Simulation summary

- Li4AsH [I41/a]: r²SCAN+D4 cell volume per atom 15.0 A^3/atom
- hafnium dioxide [P42/nmc], under uniaxial strain of -1.5% in the [001] direction: PBEsol cell volume per atom 10.7 A^3/atom [expt.: unstrained HfO2 (P21/c): volume 11.53 Å³/atom (diffraction)]